Crystal & Symmetry & Case & Theory & Ionization potential [eV] & measured \\
\hline
PbMgO3 & R-3 & (0001) surface & r2SCAN & 6.4 & - \\
As2TeS2 & C2/m & (201) surface & r²SCAN+rVV10 & 5.6 & - \\
Sr$_{2}$CaP$_{4}$ & Fdd2 & (010) surface plane & r2SCAN & 3.4 & - \\
CsCaBi & P4/nmm & (001) surface plane & r2SCAN & 2.3 & - \\
Cs$_{2}$Li$_{2}$GeO$_{4}$ & P$\bar{1}$ & (101) surface plane & r2SCAN & 3.8 & - \\
CaH2 & Fm-3m & (111) surface & r2SCAN & 4.1 & - \\
SrCaGe & Pnma & (100) surface plane & r2SCAN & 2.2 & - \\
chalcopyrite MgSiP2 & I-42d & (110) surface & r2SCAN & 5.6 & - \\
Pb$_{2}$ScSbO$_{6}$ & Imm2 & (100) surface plane & r2SCAN & 6.1 & - \\
BaSiSe$_{3}$ & C2/m & (001) surface plane & r²SCAN+rVV10 & 5.2 & - \\
Ba$_{2}$CuMn$_{2}$F$_{14}$ & C2/c & (001) surface plane & r²SCAN+U & 7.0 & - \\
KBr & Pm$\bar{3}$m & (321) surface plane & r2SCAN & 5.9 & KBr (Fm-3m): ionisation energy 8.37 eV (photoelectric threshold) \\
wurtzite CdS & - & (10$\bar{1}$0) surface plane & r2SCAN & 6.2 & CdS (P63mc): ionisation energy 7.26 eV (photoemission) \\
Cu2MnI4 & I-42m & (101) surface & r2SCAN & 5.5 & - \\
CsSbO2 & C2/c & (010) surface & r2SCAN & 3.5 & - \\
Na$_{4}$SnS$_{4}$ & P$\bar{4}$2$_{1}$c & (110) surface plane & r2SCAN & 5.1 & - \\